## cadmoselite (CdSe)
LDA results
mean atomic volume: 27.0 Å3/atom
measured: volume = 28.05 Å³/atom (diffraction)

## Cu6GaGe (space group Pmm2)
PET-OMAD-S (machine-learned potential) results
bulk modulus K: 130 GPa

## GaAlAs₂ (space group P3m1)
PBEsol results
elastic stiffness c33: 150.2 GPa
elastic stiffness c44: 32.34 GPa
Poisson's ratio νH in the Hill approximation: 0.262
HV (empirical estimate): 6.045 GPa
polycrystalline P-wave velocity: 5.260 km s⁻¹
transverse elastic wave velocity in the polycrystal: 2.988 km s⁻¹

## InTe (space group I4/mcm)
revPBE results
remark: doubtful: it includes the strain energy of another functional's geometry
formation energy per atom: -0.26 eV atom⁻¹
measured: formation enthalpy = -17.2 kcal/mol, or -0.373 eV/atom (298 K)